First-principles data

A15 V3Sb
functional: r2SCAN
shear modulus of elasticity: 85 GPa
Young modulus: 223 GPa

LiHgPS4 in I-4
functional: optB86b-vdW
volume: 23.1 Å3/atom

Sr2Zr7O16 in R-3
functional: r2SCAN0
static relative permittivity: 18.3

corundum-type Mg4Nb2O9
functional: r2SCAN
volume: 10.7 Å3/atom
observed: volume = 10.79 Å³/atom (diffraction)

Hf3Si(0 0 1) in P42/n
functional: r2SCAN
E_vac − E_F: 3.95 eV

Bi31MnO32Se16 in P4mm
functional: r2SCAN
remark: the magnetic order is undecided
magnetic moment: 0.05 μ_B/atom

Sr8Cu16O15Se in Fmm2
functional: HSE06
calculated E_gap with SO coupling: 3.07 eV
theoretical density: 5.49 g/cm³
decomposition energy (negative if stable): 36 meV per atom

Ti3NbC4 in Cmmm
functional: r2SCAN+rVV10
volume: 10.4 Å3/atom

NaAgIn2Se4 in I-4
functional: r2SCAN
shear modulus of elasticity: 10 GPa
Young modulus: 28 GPa

Tb3Al in Pm-3m
functional: r2SCAN
lowest antisite pair formation energy: 1.52 eV

YZr(1 0 0) in Pbcm
functional: r2SCAN
remark: on (100), with the saddle 0.69 eV below the gas
r2SCAN H2O(g) dissociative chemisorption barrier: 0.00 eV

Nd2Te5 in Cmcm
functional: r2SCAN+rVV10
remark: 4f moments left out
magnetic moment: 0.00 μ_B/atom